First-principles data

When PbZn11Mo12O48 (C2) is calculated with HSE06, the volume is 12.6 Å³ per atom.

We ran r2SCAN on Chevrel-phase DyMo6Se8 and found that its volume is 20.5 Å³ per atom.

When Ti2GaGe3 (Amm2) is calculated with r2SCAN, the volume is 15.9 Å³ per atom.

When Sc3RuC4 (Immm) is calculated with r2SCAN, the volume is 11.5 Å³ per atom. When it is measured, the volume is 11.51 Å³/atom (293 K, diffraction).

When Mg2GaPN4 (Pc) is calculated with r²SCAN+rVV10, the volume is 10.9 Å³ per atom.

When ZrRh2Cu (Fm-3m) (no spin) is calculated with r²SCAN+rVV10, the volume is 14.9 Å³ per atom.

We ran r2SCAN on Sc3MoO6 (R-3) and found that its volume is 12.0 Å³ per atom.

We ran r2SCAN on Y3Ni4P4 (Immm) and found that its volume is 15.0 Å³ per atom.

When RhCu6 (R-3m) is calculated with r2SCAN, the volume is 11.9 Å³ per atom.

When MnSn2I6 (C2/m) is calculated with r²SCAN+U+rVV10, the volume is 35.6 Å³ per atom.

We ran HSEsol on BaHgGeTe4 (Ama2) and found that its volume is 35.8 Å³ per atom.

When Gd2MoO6 (C2/c) is calculated with r²SCAN+rVV10, the volume is 13.1 Å³ per atom.